compound; space group; case; functional; remark; result; experiment
HfO2 (hafnium oxide); Pca21; -; PBEsol; -; "minimum optical phonon frequency ω_min at the Γ point (imaginary modes negative) 123.7 cm^-1; average ε∞ 5.074; polarization-averaged long-wavelength refractive index 2.252"; HfO2 (phase not stated): electronic permittivity = 4 (from refractive index squared), refractive index = 1.95 (infrared)
rock-salt SrTe; Fm-3m; -; GW (G₀W₀@PBE); -; calculated bandgap energy 3.00 eV; smallest direct gap = 3.6 eV (optical spectroscopy)
ytterbium tin tungsten oxide (YbSnWO6); P4mm; -; PBEsol; doubtful; D(E) averaged from about 0.2 eV below to about 0.2 eV above EF 0.701 states/eV per atom; -
BiGe2S5Sb; -; freestanding sheet, ε_biax = +1.5% in plane; HSEsol; doubtful; electron affinity χ 5.15 eV; -
ordered AlP0.5As0.25Sb0.25; Pmm2; under 8 GPa; PBEsol; -; "unit cell dimension a 3.908 Å; unit cell dimension b 7.828 Å; length of lattice vector c 5.504 Å; density 3.614 g cm⁻³; average nearest-neighbor distance ⟨dNN⟩ 2.363 Å; d_min(Sb–first shell) 2.532 Å"; -
rocksalt vanadium nitride; Fm-3m; fixed TiN cell; LDA; -; net magnetic moment μ 0.00 μB/atom; -
Mn3Fe3Ga2 intermetallic; Amm2; -; SevenNet-0 (machine-learned potential); -; bulk modulus 94 GPa; -
ordered Ba3Si0.5Ge0.5O5; I-42m; (110) biaxial strain, ε∥ = +1%, ε⊥ = 0; r²SCAN; doubtful; hole effective mass (harmonic mean over directions) 1.240 m_0; -
copper indium selenide (CuIn5Se8); P-42m; -; PBEsol; -; "unit cell dimension a 5.759 Å; length of lattice vector c 11.44 Å; density 5.557 g cm⁻³; average nearest-neighbor distance ⟨dNN⟩ 2.526 Å"; -
Au3AgSn4 intermetallic; Pmma; -; MACE-MPA-0 (machine-learned potential); -; minimum optical phonon frequency ω_min at the Γ point (imaginary modes negative) 17.25 cm^-1; -
Nb3S6Se2Sn; -; freestanding sheet; PBEsol; -; electron work function 5.33 eV; -
GeSe; -; sheet, +0.75% uniaxial strain along a shortest lattice vector; LDA; without LO-TO splitting; top zone-centre optical mode 238 cm^-1; -